DFT results

HSE06@PBE gives Zn2SSe (P3m1) a calculated minimum vertical band gap of 2.302 eV.
HSE06@PBE gives 2H-WSSe (P63mc) a calculated minimum vertical band gap of 2.137 eV. In the lab, WSSe (alloy, P63/mmc) shows an optical gap of 1.77 eV (1 layer, micro-photoluminescence peak).
PBEsol predicts that ordered SnS$_{1.5}$Se$_{0.5}$ (Imm2, no. 44) (+2.4% uniaxial strain along [100], other dimensions held) has a calculated minimum vertical band gap of 0.785 eV.
r²SCAN+rVV10 predicts that ordered Hf$_{0.5}$Zr$_{0.5}$S$_2$ (P$\bar{3}$m1, no. 164) (-0.8% biaxial strain in the (0001) plane) has a calculated minimum vertical band gap of 1.774 eV.
PBE predicts that an isolated sheet of WSe$_2$ (on the lattice of WS2) has a calculated minimum vertical band gap of 2.127 eV.
HSE06 predicts that Sr$_2$MgB$_2$O$_6$ (C2/m, no. 12) has a calculated minimum vertical band gap of 6.322 eV. As measured, it has an optical gap of 7.21 eV (single crystal, UV cut-off edge in transmission).
rSCAN predicts that an isolated sheet of TiS$_2$ has a calculated minimum vertical band gap of 0.635 eV.
PBEsol gives monoclinic GaAlO$_3$ (C2/m, no. 12) a calculated minimum vertical band gap of 3.514 eV. Measurements on GaAlO3 (alloy, R-3c) find a band gap of 6.45 eV (film, XPS energy-loss onset).
HSE06@PBE gives Ag$_6$Al$_5$GaO$_{12}$ (P$\bar{3}$1m, no. 162) a calculated minimum vertical band gap of 2.850 eV.
GW (G0W0@PBEsol) gives WMoO4 (P-6m2) a calculated minimum vertical band gap of 2.094 eV.
r2SCAN predicts that In4Ga2SbAs5 (C2) (remark: doubtful: the gap is so narrow that the bands may be crossed or inverted) has a calculated minimum vertical band gap of 0.072 eV.
HSE06@PBE predicts that ordered Hf$_{0.5}$Zr$_{0.5}$O$_2$ (Pc, no. 7) (-0.5% biaxial strain in the (001) plane) has a calculated minimum vertical band gap of 6.244 eV.
PBE0@PBE gives Al$_3$As$_2$Sb (P3m1, no. 156) (-1.5% uniaxial strain along [1-100]) a calculated minimum vertical band gap of 1.657 eV.
GW (G0W0@PBE) gives Cd2ZnS2Se (P3m1) (+3.6% uniaxial strain along [11-20]) a calculated minimum vertical band gap of 1.630 eV.
PBE predicts that TaSbV2O10 (P4) has a calculated minimum vertical band gap of 2.270 eV.
PBE predicts that orthorhombic La$_2$Ti$_2$O$_7$ (Cmc2$_1$, no. 36) has a calculated minimum vertical band gap of 3.109 eV. Measurements on La2Ti2O7 (monoclinic perovskite, P21) find a band gap of 3.8 eV.